Simulation summary

DFT (r2SCAN) predicts that CsGaS2-mC16 (remark: doubtful: it includes the strain energy of another functional's geometry) has an E_f of -1.3 eV/atom. DFT (LDA) predicts that the Ge1 Si1 W1 (100) surface [Cmcm] (9.2 Å thick film) has a calculated energy gap of 0.0 eV. DFT (r2SCAN) gives the FeB-type titanium monosilicide (001) surface (7.4 Å thick film) a DOS within ~0.2 eV of E_F of 0.952 states/eV per atom. PBE+D3(BJ) gives a 2D sheet of S1 Se1 Sn1 [Cm] (1-layer-thick film) (remark: doubtful) an EA of 5.2 eV. DFT-PBE predicts that Sn substituting for Bi (site 1 of 2) in ScBi2AlO6 [R3] (1 in 6) (remark: doubtful) has a net spin magnetisation per cell of 0.126 Bohr magnetons and a maximum local spin moment of 0.045 Bohr magnetons. DFT (r2SCAN) gives antimony incorporated on the molybdenum sublattice in Mo1 S4 W1 [P-6m2] (sublattice concentration 1/4) a calculated largest gap near E_F of 0.450 eV and a calculated gap between the highest occupied and lowest unoccupied levels of 0.000 eV. As measured, undoped Mo1 S4 W1 (alloy, P63/mmc) has a band gap of 1.4 eV (photoluminescence at ambient conditions). DFT-PBE predicts that the (110) surface of thortveitite-type In2Ge2O7 [C2/m] (16.0 Å film) has a specific surface energy of 0.8 J/m2. HSE06@PBE predicts that the (11-20) surface of PbCdSSe [P3m1] (8.1 Å film) has a calculated energy gap of 2.1 eV.